| crystal | space group | system | method | remark | result | lab value |
|---|---|---|---|---|---|---|
| Pb3C2Ge | P3m1 | (11-20) surface, 7.8 Å film | PBEsol | - | E_surf 0.62 J m⁻² | - |
| bcc iron | Im-3m | Ni substitutional (NiFe), 1 out of 32 | SevenNet-0 (machine-learned potential) | - | substitution energy -0.31 eV | - |
| orthorhombic zirconium nitride | Cmcm | biaxially strained by -1.5% in the (11-20) plane | PBEsol | - | D(E) averaged from about 0.4 eV below to about 0.4 eV above E_F 0.248 states/eV per atom | - |
| vacancy-ordered double perovskite cesium hexachloromolybdate(IV) | - | (111) slab, film 6.1 angstroms in thickness | PBE | - | net magnetization 0.22 μ_B/atom | - |
| Ge3Si | P-6m2 | - | r²SCAN | - | a 3.951 angstrom; cell length c 13.04 angstrom | - |
| rhombohedral MgSnSb2 | R3m | - | r2SCAN+rVV10 | - | D(E) averaged from about 0.4 eV below to about 0.4 eV above E_F 0.156 states/eV per atom | - |
| monoclinic NbAsP | C2/m | (100) slab, film 7.9 angstroms in thickness | r²SCAN | - | WF 3.82 eV | - |
| rhombohedral CdZnTe2 | R3m | - | PW91 | - | V/N 33.5 Å³/atom | - |
| InBP2 | R3m | (11-20) surface, 7.3 Å film | r2SCAN+rVV10 | doubtful: it includes the strain energy of another functional's geometry | E_surf 0.37 J m⁻² | - |
| orthorhombic Pt5NiGe3Si | Amm2 | As substituting for Ge (AsGe) (7-fold site), 1 out of 9 | PBEsol | - | substitution energy 0.55 eV | - |
| MnNbP2 | P-3m1 | - | PBEsol | - | net magnetization 0.43 μ_B/atom | - |
| tetragonal MgZnO2 | P4/mmm | (110) slab, film 17.0 angstroms in thickness | HSE06 | - | calculated lowest direct band-gap energy E_dir 4.406 eV | MgZnO2 (alloy, P63mc): band gap 4.5 eV (film) |